Calculated properties

PdPuI6 [C2/m]
functional: r2SCAN+rVV10
V/N: 38.9 A^3/atom

monoclinic Cl4 Hg5 In4 [#12]
functional: r2SCAN+rVV10
V/N: 27.4 A^3/atom

tetragonal Li1 Mn1 Sb1 [#129]
functional: DFT (r2SCAN)
V/N: 22.5 A^3/atom

Ni5ZnAl4 [P4/mmm]
functional: DFT (r2SCAN)
V/N: 11.7 A^3/atom

tetragonal In1 Pt1 Y2 [#123]
functional: DFT (r2SCAN)
V/N: 24.0 A^3/atom

rhombohedral Cr2 O6 Sn1 Sr1 [#146]
functional: r2SCAN+U
V/N: 11.5 A^3/atom

monoclinic Ac3 N6 Pa1 Sr2 [#12]
functional: DFT (r2SCAN)
V/N: 19.2 A^3/atom

triclinic Ag2 As1 H1 Se4 [#1]
functional: DFT (r2SCAN)
V/N: 23.5 A^3/atom

ReNClF5 [P21/m]
functional: r2SCAN+rVV10
V/N: 15.3 A^3/atom

hexagonal C1 Ge1 Ta1 V1 [#187]
functional: DFT (r2SCAN)
V/N: 13.0 A^3/atom

rhombohedral N3 Pr3 Se2 Si1 [#148]
functional: DFT (r2SCAN)
V/N: 20.6 A^3/atom
experiment: volume 19.86 Å³/atom (diffraction)

monoclinic C<sub>10</sub>H<sub>12</sub>As<sub>2</sub>Cl<sub>4</sub>O<sub>2</sub>S<sub>2</sub> [#14]
functional: r2SCAN+rVV10
V/N: 12.9 A^3/atom

Y2NiIn [P4/mmm]
functional: DFT (r2SCAN)
V/N: 22.8 A^3/atom

Ba2CuPaS5 [Cmc21]
functional: r2SCAN+rVV10
V/N: 25.5 A^3/atom

orthorhombic B1 Fe1 Mn1 [#62]
functional: DFT (r2SCAN)
V/N: 9.5 A^3/atom

monoclinic Li5 O5 Tc1 [#12]
functional: DFT (r2SCAN)
V/N: 9.2 A^3/atom